Computed values

Q: What does r²SCAN+D3(BJ) give for Ga incorporated on the Cu sublattice in stannite-type SnHgCu2Te4 (substituted fraction x = 1/10)?
A: The calculated energy separation between the highest filled and lowest empty states is 0.000 eV.

Q: What does DFT-r2SCAN give for monoclinic Ga3Pd2Mg2 in C2/m?
A: The D(E) averaged from about 0.2 eV below to about 0.2 eV above E_F is 0.252 states/eV per atom.

Task: estimate the DFT-PBEsol result for the (010) facet of monoclinic AlCdCuTe3 in Cm (8.7 Å thick layer).
Answer: ionization energy 4.99 eV

Q: What does DFT-r2SCAN give for the (110) facet of tetragonal GeSi2 in I41/amd (H-terminated 5.5 Å slab) (remark: doubtful: the cells may differ in a second way, such as a distortion that only some of them made, so their differences needn't come from the stated change)?
A: The EA is 3.28 eV.

Q: What does DFT-r2SCAN give for Al incorporated on the Mg sublattice in tetragonal Hg2Cd2MgS5 in I-4m2 (substituted fraction x = 1/5)?
A: The length of lattice vector a is 4.148 Å, the cell length c is 29.15 Å, the average of the 4 shortest interatomic distances from the doping site is 2.284 Å and the lattice volume change on a per-atom basis is 0.129 %.

Q: What does DFT-PBEsol give for monoclinic Ni2Co3Rh2Ir in C2/m?
A: The volume is 11.8 Å³ per atom.

Task: estimate the DFT-HSE06 result for a (010)-oriented film of AgCaGe2 (ca. 8 Å thick, in the ordered crystal's own setting, outermost Ag sites occupied by Cd).
Answer: D(E) averaged from about 0.2 eV below to about 0.2 eV above E_F 0.215 states/eV per atom

Q: What does DFT-HSE06 give for orthorhombic CaBaSi in Pnma?
A: The calculated minimum direct band gap is 0.671 eV.

Task: estimate the DFT-r2SCAN result for the (010) facet of monoclinic AuV in P21/m (4.1 Å thick layer).
Answer: D(E) averaged from about 0.2 eV below to about 0.2 eV above E_F 0.499 states/eV per atom

Q: What does DFT-r2SCAN give for the (11-20) surface of Ba2SnTe3 in P-3m1 (7.1 Å film)?
A: The ionization energy is 3.66 eV.

Q: What does optB88-vdW give for In incorporated on the Hg sublattice (site 2 of 2) in trigonal Zn3Hg2MgTe6 in P3m1 (substituted fraction x = 1/8) (remark: doubtful: it includes the strain energy of another functional's geometry)?
A: The substitution energy E_sub is -0.02 eV.

Q: What does PBEsol+SOC give for molybdite (molybdenum(VI) oxide)?
A: The calculated largest energy gap near the Fermi level is 1.982 eV and the calculated energy separation between the highest filled and lowest empty states is 1.982 eV.
In the lab, it shows a band gap of 3.2 eV (orthorhombic alpha-MoO3).

Q: What does DFT (LDA) give for Cd substituting for Cu in Ag2CuTaTe4 in P-42m (1 in 4) (remark: doubtful: it includes the strain energy of another functional's geometry)?
A: The substitution energy E_sub is 1.09 eV.

Q: What does r²SCAN+rVV10 give for a 2D form of rhombohedral Mn2SSe2 in R-3m (2-layer)?
A: The total magnetic moment per atom is 1.60 μB per atom.

Q: What does SCAN give for the neutral Ga vacancy in tetragonal GaIr2Mg2 in P4/mbm (40-atom cell, μ_i = μ_i(pure element)) (remark: doubtful: it includes the strain energy of another functional's geometry)?
A: The E_f is 4.38 eV.

Q: What does HSEsol give for the (0001) facet of rhombohedral Au2PdMg4 in R-3m (14.6 Å thick layer)?
A: The D(E) averaged from about 0.2 eV below to about 0.2 eV above E_F is 0.321 states/eV per atom.